We ran r²SCAN+D3(BJ) on a silicon substitutional on gallium in In3GaTeSe3 [#160] (substitution level 1/4) and found that its length of lattice vector a is 4.049 Å, its lattice constant c is 50.43 Å, its ⟨d_NN⟩ (dopant site, 4-fold coordination) is 2.452 Å and its relative change in mean atomic volume is 0.412 %.

We ran PBEsol on tantalum antimonide (Ta5Sb4) [#87] and found that its average volume per atom is 20.5 Å³ per atom. As measured, it has a volume of 20.62 Å³/atom (293 K, diffraction).